Calculated properties

Q: What does phonons alone in r²SCAN, at 300 K give for La2Al2I (space group P63/mmc)?
A: The electron MFP at 300 K is 9.3 nm.

Q: What does r²SCAN+rVV10 give for CsCuSe3Zr (space group Cmcm)?
A: The volume per atom is 26 A^3/atom.
Experimentally, CsCuSe3Zr (Cmcm) has a volume of 26.32 Å³/atom (153 K, diffraction).